Simulation summary

* orthorhombic cesium vanadium oxide CsVO₃ (Pbcm, No. 57): LDA cell volume per atom 17.6 A^3/atom [experiment: volume = 19.11 Å³/atom (diffraction)]
* BaHgS2 (Pmc21): PBE+D3 cell volume per atom 27.6 A^3/atom [experiment: volume = 27.86 Å³/atom (296 K, diffraction)]
* orthorhombic Bi₂ZnB₂O₇ (Pba2, No. 32): r2SCAN+D4 cell volume per atom 12.1 A^3/atom [experiment: volume = 12.13 Å³/atom (293 K, diffraction)]
* orthorhombic sodium iron oxide NaFeO₂ (Pna2₁, No. 33): rVV10 cell volume per atom 13.7 A^3/atom [experiment: volume = 13.60 Å³/atom (diffraction)]
* zircon-type YVO₄: r2SCAN cell volume per atom 13.3 A^3/atom [experiment: volume = 13.28 Å³/atom (diffraction)]
* cubic calcium boride CaB₆ (Pm3̄m, No. 221): revPBE cell volume per atom 10.4 A^3/atom [experiment: volume = 10.17 Å³/atom (diffraction)]
* tetragonal spinel LiZnNbO4 (P4322): PBE+D3 cell volume per atom 11.1 A^3/atom [experiment: volume = 11.07 Å³/atom (293 K, diffraction)]
* orthorhombic samarium bismuth tungsten oxide SmBiW₂O₉ (Pnma, No. 62): vdW-DF3-opt2 cell volume per atom 14.2 A^3/atom [experiment: volume = 14.09 Å³/atom (293 K, diffraction)]